First-principles data

Within r2SCAN meta-GGA, an isolated sheet of Sn$_4$Ta$_2$S$_{10}$TeSe (remark: doubtful) is found to have a work function of 5.64 eV.
Within DFT (PBEsol), a (010)-oriented AlGaInN$_3$ surface (Cm, no. 8) (9.8 Å slab) is found to have an electron affinity of 4.10 eV.
a (11-20)-oriented ordered Mg$_{0.5}$Cd$_{0.5}$Se surface (R3m, no. 160) (10.8 Å slab) was studied in r2SCAN meta-GGA, where its surface energy equals 0.45 J/m².
Within DFT (PBEsol), a (100)-oriented ordered AlP$_{0.8}$As$_{0.2}$ surface (I-4, no. 82) (17.4 Å slab) is found to have a mean distance to the nearest neighbour of 2.359 Å, a distance between the film's outermost nuclei of 16.63 Å and a shortest distance between two atoms of 2.298 Å.
Within rSCAN, GaInNAs (Pmm2, no. 25) is found to have a density of states within about 0.4 eV of the Fermi level of 0.234 states/eV per atom.
Within PBEsol+D3, O substituting for N (site 4 of 4) in Sn3N4 (P31c) (1 in 16) (remark: doubtful: it includes the strain energy of another functional's geometry) is found to have a substitution energy of -2.24 eV.
In experiments on AlGaO3 (alloy, R-3c), the band gap is 6.45 eV (film, XPS energy-loss onset). Within mBJ, the Sn$_\text{Ga}$ defect in AlGaO$_3$ (R3c, no. 161) (on 1 of 8 sublattice sites) is found to have a calculated widest gap near the Fermi level of 4.639 eV and a calculated gap between filled and empty levels of 0.000 eV.
Bi$_2$Cl$_5$F (I4/mmm, no. 139) was studied in DFT (PBEsol), where its volume equals 35.4 Å³ per atom.
Within DFT (PBEsol), Si substituting for Ga in InGaN2 (P-4m2) (under -2% of biaxial strain in the (001) plane, 1 in 8) (remark: doubtful: it includes the strain energy of another functional's geometry) is found to have a substitution energy of -1.12 eV.
Within PET-OMat-S (machine-learned potential), PtCo$_2$Ti$_3$GeSi$_2$ (Amm2, no. 38) is found to have a volume of 14.0 Å³ per atom.
a (110)-oriented rock salt PbSe surface (6.4 Å slab) was studied in DFT-LDA, where its mean distance to the nearest neighbour equals 2.947 Å, its distance between the film's outermost nuclei equals 4.088 Å and its shortest distance between two atoms equals 2.940 Å.
Within DFT (PBEsol), In$_2$ScYN$_4$ (R3m, no. 160) is found to have a calculated widest gap near the Fermi level of 1.042 eV and a calculated gap between filled and empty levels of 1.042 eV.
a (010)-oriented Al$_2$GaInSb$_4$ surface (Cm, no. 8) (8.8 Å slab) was studied in DFT (PBEsol), where its calculated band gap equals 0.65 eV.
Within r2SCAN meta-GGA, Ru$_3$LaGeSi (P-6c2, no. 188) is found to have a density of states within about 0.4 eV of the Fermi level of 0.753 states/eV per atom.
A neutral Nb vacancy (site 1 of 2) in LaScNb2O8 (I-4) (24-atom cell) was studied in DFT (PBE) (remark: doubtful), where its largest spin moment on one atom equals 0.739 μB.
Within DFT (PBE), Au substituting for Mg in MgCdSnSiO6 (R3) (1 in 4) is found to have a net spin moment of the cell of 1 μB and a largest spin moment on one atom of 0.483 μB.